Computed values

Ag2PbS2 (space group #141) by DFT (r2SCAN) => average volume per atom 23.5 Å³/atom
PbSrBaF6 (space group #44), uniaxial [100] strain of +2% by hybrid DFT (HSE06) => average volume per atom 18.1 Å³/atom
HgPbCs2Cl6 (space group #225), uniaxial [111] strain of -3.6% by hybrid DFT (HSE06) => average volume per atom 33.2 Å³/atom
GaIn3As3P (space group #123), -1.2% equibiaxial strain in (001) by DFT (r2SCAN) => average volume per atom 21.1 Å³/atom
Sn3MgC4N8 (space group #166) by hybrid DFT (HSE06) => average volume per atom 14.9 Å³/atom
GeS2 (space group #92) by MACE-MPA-0 (machine-learned potential) => average volume per atom 25.2 Å³/atom [measured: GeS2 (I-42d): volume 22.88 Å³/atom (diffraction)]
ZnHg2CdTe4 (space group #82), +0.8% equibiaxial strain in (001) by DFT (PBEsol) => average volume per atom 32.9 Å³/atom
LiCoC4O4 (space group P-43m), at 8 GPa by PET-OMat-S (machine-learned potential) => average volume per atom 15.1 Å³/atom
PtCo3V2 (space group #5) by DFT (r2SCAN) (remark: doubtful) => average volume per atom 12.4 Å³/atom
Y8C2BiP3 (space group #38) by DFT (r2SCAN) => average volume per atom 23.4 Å³/atom
IrRu5 (space group Cmmm), -2% biaxial strain in the (001) plane by DFT (r2SCAN) => average volume per atom 13.4 Å³/atom
TiHf2Si2 (space group #12) by PET-OMat-S (machine-learned potential) => average volume per atom 17.5 Å³/atom
HgCdS2 (space group #160), -0.75% equibiaxial strain in (10-10) by DFT (PBEsol) => average volume per atom 24.9 Å³/atom
Li3Au4 (space group #71) by hybrid DFT (HSE06) => average volume per atom 15.7 Å³/atom
Zn2Mg3STe4 (space group #160) by DFT (PBEsol) => average volume per atom 29.0 Å³/atom
FeCrH (space group #51), -0.75% equibiaxial strain in (100) by DFT (PBEsol) => average volume per atom 7.5 Å³/atom
PbFe2Ba3O9 (space group #164) by DFT (r2SCAN) => average volume per atom 13.3 Å³/atom
TiSi (space group #198) by DFT (r2SCAN) => average volume per atom 15.2 Å³/atom
CoCaF5 (space group #12), -3% equibiaxial strain in (001) by MACE-MPA-0 (machine-learned potential) => average volume per atom 14.8 Å³/atom
ZnGaSnSb3 (space group Imm2) by HISS => average volume per atom 30.3 Å³/atom
TiVSi4 (space group #22) by MACE-MPA-0 (machine-learned potential) => average volume per atom 13.2 Å³/atom
MnCsO2 (space group #227) by DFT (r2SCAN) => average volume per atom 19.7 Å³/atom
Al2HgPo4 (space group #82) by DFT (r2SCAN) => average volume per atom 35.8 Å³/atom
Ga2InZn3Rh8Ti2 (space group #139) by DFT (PBEsol) => average volume per atom 13.8 Å³/atom